Q: What does r2SCAN+rVV10 give for K₆Sc₃Sb₇Se₁₈ (space group P3̄1m, #162) (no spin)?
A: The average volume per atom is 28 Å³ per atom.

Q: What does r2SCAN+rVV10 give for PbHg5Cd12Se6S12 (space group Cm)?
A: The average volume per atom is 27 Å³ per atom.

Task: estimate the DFT (r2SCAN) result for KLi₂NbS₄ (space group I4̄2m, #121).
Answer: average volume per atom 24 Å³ per atom

Task: estimate the DFT (r2SCAN) result for NaCaPt₆Au₂B₂ (space group P6/mmm, #191).
Answer: average volume per atom 17 Å³ per atom

Q: What does r2SCAN+rVV10 give for FeSb₂Se₄ (space group C2/m, #12)?
A: The average volume per atom is 25 Å³ per atom.

Task: estimate the DFT (r2SCAN) result for ScO₂ (space group C2/m, #12).
Answer: average volume per atom 11 Å³ per atom

Task: estimate the r2SCAN+rVV10 result for Rb4SrGd2ThO8 (space group C2/m).
Answer: average volume per atom 18 Å³ per atom

Task: estimate the DFT (r2SCAN) result for BaCa₂H₅F (space group P321, #150).
Answer: average volume per atom 15 Å³ per atom

Q: What does DFT (r2SCAN) give for Ba₅Pt₂Ga₂O₅ (space group P4/nmm, #129)?
A: The average volume per atom is 20 Å³ per atom.

Q: What does DFT (r2SCAN) give for PdSe (space group P42/mbc)?
A: The average volume per atom is 20 Å³ per atom.
In the lab, it shows a volume of 19.50 Å³/atom (153 K, diffraction).

Q: What does r2SCAN+rVV10 give for Mg2ZnS3 (space group Cc)?
A: The average volume per atom is 21 Å³ per atom.

Q: What does DFT (r2SCAN) give for Ta₂W₃Ni₄ (space group I4mm, #107)?
A: The average volume per atom is 14 Å³ per atom.